Simulation summary

Experimentally, Zr2Si (I4/mcm) has a volume of 19.39 Å³/atom (diffraction). At the HSE06 level, dizirconium silicide (I4/mcm, tetragonal) shows a V/N of 19.3 A^3/atom.
According to OFR2, ordered Mg0.4Cd0.6S0.6Se0.4 (R3m, rhombohedral) ((0001) biaxial strain, ε = -3%) has a V/N of 24.3 A^3/atom.
At the SCAN level, AgCu (Pm-3m, cubic) shows a V/N of 14.2 A^3/atom.
Experimentally, LiC (Immm) has a volume of 11.99 Å³/atom (diffraction). At the r²SCAN level, LiC (Immm) shows a V/N of 11.6 A^3/atom.
At the r2SCAN+D3(BJ) level, La2NSn (R-3m, rhombohedral) shows a V/N of 24.9 A^3/atom.
As measured, unstrained HgTe (F-43m) has a volume of 33.70 Å³/atom (diffraction). At the Stillinger-Weber (force field) level, coloradoite (mercury telluride) ((001) biaxial strain, ε = +2.4%) shows a V/N of 34.3 A^3/atom.
At the r2SCAN+SOC level, AuLa3S6 (P-1, triclinic) shows a V/N of 26.0 A^3/atom.
At the r²SCAN level, Hf2NSn (R-3m, rhombohedral) shows a V/N of 16.8 A^3/atom.
According to optB88-vdW, C2LiS2 (C2/m, monoclinic) has a V/N of 18.1 A^3/atom.
According to r²SCAN, wolframite-type nickel molybdate (+2.4% uniaxial strain parallel to [100]) (remark: not the ground state) has a V/N of 10.6 A^3/atom.
According to HISS, KLaRbSTe3Y (Pm, monoclinic) has a V/N of 36.1 A^3/atom.
According to PBEsol, ordered Ga0.75Al0.25P0.5Sb0.5 (R3m, rhombohedral) (+2.4% uniaxial strain parallel to [11-20]) has a V/N of 24.6 A^3/atom.
As measured, SiC (P3m1) at ambient pressure has a volume of 10.34 Å³/atom (diffraction). At the optB86b-vdW level, 10H-silicon carbide (P3m1, trigonal) (external pressure of 4 GPa) shows a V/N of 10.3 A^3/atom.
According to MACE-MPA-0 (machine-learned potential), ordered Ta1.5Nb0.5Mn (Fmm2, orthorhombic) has a V/N of 16.1 A^3/atom.
According to r²SCAN, As2Ga3N (P3m1, trigonal) ((10-10) biaxial strain, ε = -1.2%) has a V/N of 18.6 A^3/atom.
According to PET-OMat-S (machine-learned potential), ordered Rb0.5Na0.5ZnSb (P-3m1, trigonal) has a V/N of 30.7 A^3/atom.
At the r2SCANh+SOC level, Ga2AlB2P5 (Cm) shows a V/N of 16.5 A^3/atom.
At the r2SCAN+SOC level, CdCl3Fr (Pm-3m, cubic) shows a V/N of 29.5 A^3/atom.
At the r²SCAN level, ordered LiCl0.5Br0.5 (P-4m2, tetragonal) (external pressure of 2 GPa) shows a V/N of 21.0 A^3/atom.
At the vdW-DF-cx level, AlAs2B (R3m, rhombohedral) shows a V/N of 18.4 A^3/atom.
According to WC, Al3As2N (I-4m2, tetragonal) has a V/N of 17.8 A^3/atom.
At the HSE06 level, Ca2Au2PSb (P3m1) shows a V/N of 23.4 A^3/atom.
According to PET-MAD-S 1.6 (machine-learned potential), ordered Mg0.25Cd0.5Hg0.25S (Pm, monoclinic) (+2.4% uniaxial strain parallel to [001]) has a V/N of 25.0 A^3/atom.
According to PBEsol, HfTaCu (P4/mmm) has a V/N of 17.0 A^3/atom.
At the r2SCAN+rVV10+SOC level, Ga4In2SSe2Te3 (Cm, monoclinic) shows a V/N of 29.1 A^3/atom.
According to MACE-MPA-0 (machine-learned potential), Ge3SSeTe (Cm, monoclinic) has a V/N of 24.3 A^3/atom.
When unstrained CoFe (Pm-3m) is measured, the volume is 11.66 Å³/atom (diffraction). According to MACE-MPA-0 (machine-learned potential), B2 CoFe ((110) biaxial strain, ε = +1.2%) has a V/N of 11.8 A^3/atom.
In the lab, YVO4 (I41/amd) shows a volume of 13.28 Å³/atom (diffraction). At the SOGGA11-X level, YVO4 (I41/amd) shows a V/N of 13.3 A^3/atom.
In the lab, MnPt (P4/mmm) shows a volume of 14.66 Å³/atom (diffraction). At the HSE06 level, MnPt (Pm-3m, cubic) (remark: not the ground state) shows a V/N of 15.4 A^3/atom.
Experimentally, MgWO4 (P2/c) has a volume of 10.98 Å³/atom (diffraction). At the PBEsol level, magnesium tungstate (I41/a, tetragonal) shows a V/N of 10.8 A^3/atom.
At the r2SCAN+rVV10 level, ordered SnPbSTe0.5Se0.5 (Pm, monoclinic) (-1.2% uniaxial strain parallel to [100]) shows a V/N of 28.4 A^3/atom.
As measured, Cu2MgS4Si (Pmn21) has a volume of 18.83 Å³/atom (293 K, diffraction). According to PET-MAD-S 1.6 (machine-learned potential), wurtz-stannite Cu2MgS4Si has a V/N of 18.7 A^3/atom.